First-principles data

compound & symmetry & theory & remark & result & lab value \\
\hline
RbU(SO$_4$)$_2$ & P6$_3$/mmc, No. 194 & r2SCAN+U & - & mean Bader charge on rubidium atoms 0.92 e; mean Bader charge on uranium atoms 2.36 e; mean Bader charge on sulfur atoms 4.07 e; mean Bader charge on oxygen atoms -1.43 e & - \\
Tl₂UCl₅F & Cm & r2SCAN+rVV10 & - & m$_e$* along b 13 m_0; effective electron mass at 2° to the c direction 16 m_0; electron mass in a direction 2° away from the perpendicular to the b–c plane 35 m_0 & - \\
HoIn$_3$ & Pm$\bar{3}$m, No. 221 & DFT (r2SCAN) & - & DOS at the Fermi level 0.47 per eV per atom & - \\
rhombohedral KNbO$_3$ & R3m, No. 160 & DFT (r2SCAN) & - & electron band mass 1.00 m_0 & - \\
YPd$_{12}$Bi$_3$ & P4/mmm, No. 123 & DFT (r2SCAN) & - & ΔH$_f$ -0.39 eV/atom & - \\
Ru$_2$AuGa$_3$ & P4/mmm, No. 123 & DFT (r2SCAN) & - & C11 278 GPa; C12 144 GPa; C13 120 GPa; C33 290 GPa; C44 38.1 GPa; C66 63.4 GPa & - \\
KV$_4$(P$_4$O$_{13}$)(PO$_4$)(P$_2$O$_7$) & P$\bar{1}$, No. 2 & r2SCAN+U & - & hole effective mass along [111] 15 m_0 & - \\
LaMg2Ru & Cmcm & DFT (r2SCAN) & - & unsigned quadrupole coupling constant (QCC) of Mg 4.91 MHz; highest nuclear quadrupole resonance frequency of magnesium 1.47 MHz; principal component of the electric field gradient at the ruthenium site 11.3 ×10²¹ V/m²; asymmetry parameter of the electric field gradient at Ru 0.08; unsigned quadrupole coupling constant (QCC) of Ru 126 MHz; highest nuclear quadrupole resonance frequency of ruthenium 37.7 MHz & - \\
Rb$_4$Np$_3$ZrS$_8$ & R$\bar{3}$m, No. 166 & r2SCAN+rVV10 & - & minimum Zr–S interatomic distance 2.66 Å; minimum Np–S interatomic distance 2.80 Å; minimum Rb–S interatomic distance 3.27 Å & - \\
V$_5$Ru$_6$Si & P2/m, No. 10 & DFT (r2SCAN) & - & largest magnetic moment from the spin density integrated over an atomic sphere 0.70 μ_B & - \\
SrSnSiO$_5$ & C2/c, No. 15 & DFT (r2SCAN) & - & C11 203 GPa; C12 72.8 GPa; C13 62.8 GPa; C22 315 GPa; C23 92.9 GPa; C33 215 GPa & - \\
Ti$_3$AuZn$_2$ & P4/mmm, No. 123 & DFT (r2SCAN) & - & Ti-3d N(E$_F$) per eV per Ti atom 0.82; Au-5d N(E$_F$) per eV per Au atom 0.12; Zn-3d N(E$_F$) per eV per Zn atom 0.016 & - \\
InSb$_2$Se & Cm, No. 8 & r2SCAN+rVV10 & - & number of 5s electrons per indium atom in filled states 1.4; mean energy of the filled indium 5s states measured from the Fermi level -4.85 eV; number of 5p electrons per indium atom in filled states 1.6; number of 5s electrons per antimony atom in filled states 1.7; mean energy of the filled antimony 5s states measured from the Fermi level -9.27 eV; number of 5p electrons per antimony atom in filled states 3.1 & - \\
Cs$_2$KTl$_3$F$_6$ & C2/m, No. 12 & DFT (r2SCAN) & - & energy separation between the two highest valence bands 0.00 eV & - \\
Cs$_2$Mg$_2$S$_3$ & C2/m, No. 12 & r2SCAN+rVV10 & - & distance to the convex hull 22 meV per atom; cohesive energy of the solid 3.64 eV/atom; crystal density 3.34 g/cm³ & - \\
C$_{16}$H$_{24}$CdN$_8$O$_8$ & P$\bar{1}$, No. 2 & hybrid DFT (HSE06) & - & computed VBM–CBM gap 3.96 eV & - \\
MnGa$_2$Se$_4$ & I$\bar{4}$, No. 82 & DFT (r2SCAN) & - & Curie–Weiss θ -39 K & Curie-Weiss temperature = -23 K (give or take 2, by magnetic susceptibility, on a powder) \\
BaAu$_2$As$_4$ & Fddd, No. 70 & r2SCAN+rVV10 & - & unsigned quadrupole coupling constant (QCC) of As 126 MHz; highest nuclear quadrupole resonance frequency of arsenic 65.9 MHz & - \\
Mn$_3$AlC & Pm$\bar{3}$m, No. 221 & DFT (r2SCAN) & - & unsigned quadrupole coupling constant (QCC) of Al 1.29 MHz; highest nuclear quadrupole resonance frequency of aluminum 0.388 MHz; principal component of the electric field gradient at the carbon site -0.47 ×10²¹ V/m²; asymmetry parameter of the electric field gradient at C 0.00 & - \\
KCu$_2$TcCl$_8$ & P$\bar{1}$, No. 2 & r2SCAN+rVV10 shifted to the HSE06 gap & - & principal refractive index at 589 nm (9° from b) 2.01; refractive index at 589 nm nearly normal to the ab plane 2.09; real part of the refractive index at 589 nm with the electric field 7° off the a axis 2.46 & - \\
Ca$_3$Pd$_8$Au & R3m, No. 160 & DFT (r2SCAN) & metallic, and in good metals electrons carry most of the heat & ratio of bulk modulus to shear modulus 2.81; longitudinal elastic wave velocity (v$_l$) 4.25 km s⁻¹; transverse acoustic velocity 2.09 km s⁻¹; Debye velocity 2.35 km s⁻¹; θ$_{Debye}$ 266 K; minimum lattice thermal conductivity 0.68 W/mK & - \\
Dy5V2O12 & P-1 & r2SCAN+U & - & DOS effective mass m$_d$* of the conduction band 25 m_0; effective conduction band density of states (300 K) 3.1e+21 cm⁻³; E(next same-spin CB) − E(lowest CB) 0.31 eV; hole mass 9.2 m_0; valence-band density-of-states effective mass 11 m_0; effective density of states at the valence band edge at room temperature 9.7e+20 cm⁻³ & - \\
ScHfAl$_4$ & F$\bar{4}$3m, No. 216 & DFT (r2SCAN) & metallic, and in good metals electrons carry most of the heat & ratio of bulk modulus to shear modulus 1.16; longitudinal elastic wave velocity (v$_l$) 6.77 km s⁻¹; transverse acoustic velocity 4.29 km s⁻¹; Debye velocity 4.72 km s⁻¹; θ$_{Debye}$ 542 K; minimum lattice thermal conductivity 1.3 W/mK & - \\
Ra$_2$La$_2$Fe$_4$O$_{11}$ & Cmmm, No. 65 & r2SCAN+U shifted to the HSE06 gap & - & n (E ∥ a, λ = 589 nm) 2.29; index of refraction for b-polarized light (589 nm) 2.28; refractive index along the c axis at 589 nm 2.31 & - \\
Sr3Ru4Ge4 & I-43m & DFT (r2SCAN) & - & interband ε$_2$ at 0.5 eV 54; interband ε$_2$ at 0.75 eV 54; interband ε$_2$ at 1 eV 29; interband ε$_2$ at 1.25 eV 26; interband ε$_2$ at 1.5 eV 18; interband ε$_2$ at 2 eV 13 & - \\
AgPb5Cl12 & C2/m & r2SCAN+rVV10 & - & Cl 3p-band center vs. VBM (occupied states) -2.02 eV & - \\
Zr$_2$Ti$_5$Co$_2$Pd & P4/mbm, No. 127 & DFT (r2SCAN) & - & unsigned quadrupole coupling constant (QCC) of Co 84.3 MHz; highest nuclear quadrupole resonance frequency of cobalt 18.0 MHz; principal component of the electric field gradient at the palladium site 2.95 ×10²¹ V/m²; asymmetry parameter of the electric field gradient at Pd 0.00; unsigned quadrupole coupling constant (QCC) of Pd 47.2 MHz; highest nuclear quadrupole resonance frequency of palladium 14.1 MHz & - \\
Sc$_{11}$Sb$_3$O$_{24}$ & P1, No. 1 & DFT (r2SCAN) & - & ratio of bulk modulus to shear modulus 2.11; longitudinal elastic wave velocity (v$_l$) 7.93 km s⁻¹; transverse acoustic velocity 4.27 km s⁻¹; Debye velocity 4.77 km s⁻¹; θ$_{Debye}$ 630 K; minimum lattice thermal conductivity 1.8 W/mK & - \\
Nb6FeNi & Pm-3 & DFT (r2SCAN) & metallic, and in good metals electrons carry most of the heat & ratio of bulk modulus to shear modulus 2.29; longitudinal elastic wave velocity (v$_l$) 5.82 km s⁻¹; transverse acoustic velocity 3.06 km s⁻¹; Debye velocity 3.42 km s⁻¹; θ$_{Debye}$ 400 K; minimum lattice thermal conductivity 1.0 W/mK & - \\
La$_2$TiVS$_6$ & P2$_1$/c, No. 14 & DFT (r2SCAN) & - & V 3d-band center vs. VBM (occupied states) -1.41 eV; number of 3p electrons per sulfur atom in filled states 4.7; S 3p-band center vs. VBM (occupied states) -3.24 eV & - \\
BaCa$_2$La & P4/mmm, No. 123 & DFT (r2SCAN) & - & minimum Ca–La interatomic distance 3.77 Å; minimum Ba–Ca interatomic distance 4.14 Å & - \\
NbPd$_3$Al$_2$ & P4/mmm, No. 123 & DFT (r2SCAN) & - & number of 4d electrons per niobium atom in filled states 4.2; mean energy of the filled niobium 4d states measured from the Fermi level -2.10 eV; number of 4d electrons per palladium atom in filled states 9.3; mean energy of the filled palladium 4d states measured from the Fermi level -4.11 eV; number of 3p electrons per aluminum atom in filled states 2.2; mean energy of the filled aluminum 3p states measured from the Fermi level -4.39 eV & - \\